First-principles data

ZnSnO3 in C2/m, (001) surface, 5.9 Å film
functional: PBE+D3(BJ)
ionization potential: 7.35 eV

RbPb2AsBr2 in P-6m2, (11-20) facet, 4.3 Å thick
functional: optB88-vdW
ionization potential: 4.20 eV

half-Heusler zirconium nickel tin, (110)-oriented surface, 4.3 Å thin film
functional: DFT (LDA)
ionization potential: 4.39 eV

MgZnO<sub>2</sub> in R-3m, (11-20)-oriented surface, 4.6 Å thin film
functional: DFT-HSE06
ionization potential: 5.27 eV

GaAl<sub>2</sub>Sb<sub>3</sub> in Imm2, (010)-oriented surface, 13.1 Å thin film
functional: LAK
ionization potential: 4.88 eV

Al<sub>2</sub>SeS in R3m, 2D sheet, 3L
functional: PBE+D3(BJ)
remark: doubtful
ionization potential: 5.61 eV

cooperite (platinum monosulfide), (101)-oriented surface, 9.0 Å thin film
functional: WC
ionization potential: 5.46 eV

KH in Fm-3m, (001) surface, 5.6 Å film
functional: DFT-HSE06
ionization potential: 4.53 eV

WZ indium(III) phosphide, (11-20)-oriented surface, 8.4 Å thin film
functional: DFT-r2SCAN
ionization potential: 5.61 eV
experimental value: InP (phase not stated): ionisation energy 5.69 eV (photothreshold)

Mo2S3Se in P21/m, sheet, 1 layer
functional: DFT (LDA)
remark: doubtful
ionization potential: 6.24 eV

zinc-blende cadmium telluride in F-43m, (110)-oriented surface, 4.5 Å thin film
functional: DFT (LDA)
ionization potential: 5.49 eV
experimental value: ionisation energy 5.78 eV ((110) face)

2H-molybdenum ditelluride, 2D sheet, 3L
functional: optB88-vdW
ionization potential: 4.99 eV
experimental value: MoTe2 (P63/mmc): ionisation energy 4.9 eV ((0001) face, photoemission)

rhombohedral germanium monoselenide in R3m, 2D sheet, 1 ML
functional: vdW-DF-C09
remark: doubtful
ionization potential: 6.09 eV
experimental value: GeSe (orthorhombic layered, Pnma): ionisation energy 5.48 eV (XPS)

kawazulite (Bi<sub>2</sub>SeTe<sub>2</sub>), 2D sheet, 3L
functional: PBE+D3(BJ)
ionization potential: 5.04 eV

tungsten disulphide, W-site vanadium in a sheet, dopant: V, 8.33%
functional: DFT-HSE06
remark: doubtful: the k-mesh, or the interpolation on it, may be too coarse
ionization potential: 6.11 eV

tungsten telluride, 2D sheet
functional: LAK
ionization potential: 4.63 eV

GaAl<sub>3</sub>S<sub>6</sub> in Cm, (010)-oriented surface, 3.6 Å thin film
functional: vdW-DF
ionization potential: 5.52 eV

In2TeS, sheet
functional: DFT-PBE
remark: doubtful
ionization potential: 5.67 eV

dicesium trisulfide in Cmc2<sub>1</sub>, (100)-oriented surface, 15.1 Å thin film
functional: PW91
ionization potential: 4.31 eV

zirconium titanate in Pmn2<sub>1</sub>, (100)-oriented surface, 3.9 Å thin film
functional: DFT-PBE
ionization potential: 7.69 eV

AlGaSeS, 2D sheet
functional: DFT-HSE06
remark: doubtful
ionization potential: 5.98 eV

MgCdSe<sub>2</sub> in P3m1, (11-20)-oriented surface, 8.6 Å thin film
functional: PBE+D3
ionization potential: 6.05 eV

SnSb<sub>2</sub>Te<sub>4</sub> in R-3m, 2D sheet, 2L
functional: DFT-HSE06
ionization potential: 4.84 eV

wurtzite BP in P63mc, (10-10) surface, 13.9 Å film
functional: DFT (LDA)
ionization potential: 5.16 eV